Simulation summary

Task: estimate the r²SCAN result for BaSnN2 (P4/nmm, no. 129).
Answer: wavenumber of the lowest-lying optical phonon at the Brillouin zone centre (negative if imaginary) 82.65 cm⁻¹

Q: What does SG4 give for Zr5Co4Cu (P4/mmm)?
A: The wavenumber of the lowest-lying optical phonon at the Brillouin zone centre (negative if imaginary) is 38.52 cm⁻¹.

Task: estimate the GGA-PBEsol result for antiperovskite tetramanganese nitride (+0.5% uniaxial strain along [001]) (remark: doubtful).
Answer: wavenumber of the lowest-lying optical phonon at the Brillouin zone centre (negative if imaginary) 113.5 cm⁻¹

Task: estimate the PET-OMAD-S (machine-learned potential) result for M-YTaO4 (C2/c).
Answer: wavenumber of the lowest-lying optical phonon at the Brillouin zone centre (negative if imaginary) 115.3 cm⁻¹

Task: estimate the r²SCAN result for BaIrGe (P4/nmm, no. 129) (+3% biaxial strain in the (001) plane) (remark: doubtful: it relaxed to a cell whose proportions differ from the given one's by over 8%).
Answer: wavenumber of the lowest-lying optical phonon at the Brillouin zone centre (negative if imaginary) 64.36 cm⁻¹

Task: estimate the GGA-PBEsol result for HfNi5 (Cmmm, no. 65) (on the lattice of HfPd5).
Answer: wavenumber of the lowest-lying optical phonon at the Brillouin zone centre (negative if imaginary) 57.97 cm⁻¹

Task: estimate the r²SCAN result for ordered Mg0.4Cd0.2Zn0.4S (R3m, no. 160).
Answer: wavenumber of the lowest-lying optical phonon at the Brillouin zone centre (negative if imaginary) 34.06 cm⁻¹, lattice thermal conductivity (κ_xx + κ_yy + κ_zz)/3 at room temperature 8.823 W/(m K), 300 K lattice thermal conductivity (LTC) transverse to the c axis 10.88 W/(m K) and orientation-averaged phonon thermal conductivity at room temperature for isotopically pure material 9.141 W/(m K)

Task: estimate the PET-OMat-S+D3(BJ) (machine-learned potential) result for CuAlCOCl4 (P-1, no. 2) (+0.5% uniaxial strain along [100]).
Answer: wavenumber of the lowest-lying optical phonon at the Brillouin zone centre (negative if imaginary) 35.14 cm⁻¹

Task: estimate the rVV10 result for Au2SnBr6 (R-3, no. 148) (at 4 GPa).
Answer: wavenumber of the lowest-lying optical phonon at the Brillouin zone centre (negative if imaginary) 33.06 cm⁻¹

Task: estimate the LDA result for LaGe5 (Immm).
Answer: wavenumber of the lowest-lying optical phonon at the Brillouin zone centre (negative if imaginary) 80.72 cm⁻¹

Task: estimate the GGA-PBEsol result for Bi2GeO5 (Cmc21, no. 36) (-0.75% biaxial strain in the (100) plane).
Answer: wavenumber of the lowest-lying optical phonon at the Brillouin zone centre (negative if imaginary) 61.55 cm⁻¹, orientationally averaged electronic relative permittivity ε_r,∞ 5.456 and polarization-averaged long-wavelength refractive index 2.336

Q: What does PET-OMat-S+D3(BJ) (machine-learned potential) give for ceria (cerium(IV) oxide) (Fm-3m, no. 225) (+0.5% biaxial strain in the (111) plane)?
A: The wavenumber of the lowest-lying optical phonon at the Brillouin zone centre (negative if imaginary) is 269.9 cm⁻¹, the lattice thermal conductivity (κ_xx + κ_yy + κ_zz)/3 at room temperature is 13.75 W/(m K), the 300 K lattice thermal conductivity (LTC) transverse to the c axis is 13.42 W/(m K), the c-axis lattice thermal conductivity at room temperature is 14.41 W/(m K) and the orientation-averaged phonon thermal conductivity at room temperature for isotopically pure material is 13.77 W/(m K).
Experimentally, unstrained CeO2 (Fm-3m) has a thermal conductivity of 10.8 W/(m K) (300 K), a thermal conductivity of 11.7 W/(m K) (320 K) and a thermal conductivity of 0.117 W/(cm K) (ceramic, 320.3 K, sintered, density 6.20 g/cm3).

Task: estimate the SevenNet-l3i5 (machine-learned potential) result for Cs2ScInI4Br2 (P-1).
Answer: wavenumber of the lowest-lying optical phonon at the Brillouin zone centre (negative if imaginary) 11.60 cm⁻¹

Task: estimate the PET-OMAD-S (machine-learned potential) result for VCuAl (I4mm).
Answer: wavenumber of the lowest-lying optical phonon at the Brillouin zone centre (negative if imaginary) 185.8 cm⁻¹

Q: What does HSE06 give for La6LuScO2 (Fm-3m) (+1% biaxial strain in the (001) plane)?
A: The wavenumber of the lowest-lying optical phonon at the Brillouin zone centre (negative if imaginary) is 45.90 cm⁻¹.

Q: What does HSE06 give for YRhIn2 (Cmcm, no. 63) (+1.6% biaxial strain in the (100) plane)?
A: The wavenumber of the lowest-lying optical phonon at the Brillouin zone centre (negative if imaginary) is 82.01 cm⁻¹.

Q: What does r²SCAN give for Zn6SSe4Te (P3m1, no. 156)?
A: The wavenumber of the lowest-lying optical phonon at the Brillouin zone centre (negative if imaginary) is 31.65 cm⁻¹, the lattice thermal conductivity (κ_xx + κ_yy + κ_zz)/3 at room temperature is 10.16 W/(m K), the 300 K lattice thermal conductivity (LTC) transverse to the c axis is 11.35 W/(m K) and the orientation-averaged phonon thermal conductivity at room temperature for isotopically pure material is 10.58 W/(m K).

Q: What does SevenNet-l3i5 (machine-learned potential) give for molybdenum diphosphide (C2/m, no. 12)?
A: The wavenumber of the lowest-lying optical phonon at the Brillouin zone centre (negative if imaginary) is 103.0 cm⁻¹.

Task: estimate the SevenNet-l3i5 (machine-learned potential) result for CsAgAlF6 (C2, no. 5) (remark: doubtful).
Answer: wavenumber of the lowest-lying optical phonon at the Brillouin zone centre (negative if imaginary) 42.05 cm⁻¹

Q: What does GGA-PBEsol give for Ni3In (P63/mmc, no. 194) (-2.4% uniaxial strain along [1-100], other dimensions held)?
A: The wavenumber of the lowest-lying optical phonon at the Brillouin zone centre (negative if imaginary) is 90.10 cm⁻¹.

Task: estimate the GFN1-xTB (tight binding) result for Al5As4Sb (I-4m2).
Answer: wavenumber of the lowest-lying optical phonon at the Brillouin zone centre (negative if imaginary) -35.17 cm⁻¹

Q: What does PET-OMAD-S (machine-learned potential) give for Y3ZrSn2 (P-4m2, no. 115)?
A: The wavenumber of the lowest-lying optical phonon at the Brillouin zone centre (negative if imaginary) is 70.02 cm⁻¹.

Task: estimate the r²SCAN result for Sr3Ca3CoCu2Al3 (Cm, no. 8).
Answer: wavenumber of the lowest-lying optical phonon at the Brillouin zone centre (negative if imaginary) 73.16 cm⁻¹

Q: What does r²SCAN give for BaLu2O4 (Cmcm, no. 63)?
A: The wavenumber of the lowest-lying optical phonon at the Brillouin zone centre (negative if imaginary) is 47.04 cm⁻¹, the lattice thermal conductivity (κ_xx + κ_yy + κ_zz)/3 at room temperature is 7.566 W/(m K) and the orientation-averaged phonon thermal conductivity at room temperature for isotopically pure material is 7.585 W/(m K).